Calculated properties

Compound & Space group & Case & Method & Remark & Maximum zone-center phonon frequency (no LO-TO splitting) [cm^-1] & experimental value \\
\hline
rock-salt ScN & Fm-3m & +3% biaxial strain in the (111) plane & DFT (r2SCAN) & without LO-TO splitting & 257 & ScN (Fm-3m): highest zone-centre phonon = 340.7 cm⁻¹ (film, spectroscopic ellipsometry) \\